Computed values

formula, symmetry, system, functional, theoretical minimum direct band gap [eV], experiment
hexagonal Sb₂S₃, "P6₁, #169", pressurized to 2 GPa, PBE0@PBE, 2.355, "Sb2S3 (Pnma) at ambient pressure: smallest direct gap = 1.72 eV (single crystal, optical absorption)"
cubic In₂Ge₂O₇, -, pressurized to 4 GPa, HSE06@PBE, 3.230, In2Ge2O7 (C2/m) at ambient pressure: band gap = 4.43 eV
rhombohedral MgO₂, "R-3m, #166", +5.4% [1-100]/[0001] shear strain, GW (G0W0@LDA), 5.169, "MgO2 (Pa-3): optical gap = 4.41 eV (nanostructure, UV-Vis absorption)"
orthorhombic TaNbO₅, "Immm, #71", pressurized to 3 GPa, hybrid DFT (HSE06), 3.439, -
orthorhombic ordered Ga₀.₅Al₀.₅As₀.₅P₀.₅, "Pmm2, #25", pressurized to 3 GPa, B3LYP, 2.742, -
tetragonal ordered Hf₀.₅Zr₀.₅O₂, "P-4m2, #115", (001) plane strained biaxially by +1.6%, GW (G0W0@LDA), 5.819, -
orthorhombic AlB₅N₆, "Amm2, #38", pressurized to 3 GPa, rev-vdW-DF2, 2.736, -
trigonal ordered HfS₁.₅Se₀.₅, "P3m1, #156", -, HSEsol, 2.123, -
hexagonal YAgO₂, "P6₃/mmc, #194", "+3.6% biaxial strain parallel to (0001), zero out-of-plane strain", DFT-PBEsol, 2.492, -
wurtzite MgS, "P6₃mc, #186", (0001) plane strained biaxially by +0.8%, PBE0@PBE, 5.086, -
cubic perovskite PbTiO₃, -, -, hybrid DFT (HSE06), 2.712, -
tetragonal HfO₂, -, (001) plane strained biaxially by -3.6%, PW91, 4.838, unstrained HfO2 (phase not stated): smallest direct gap = 5.9 eV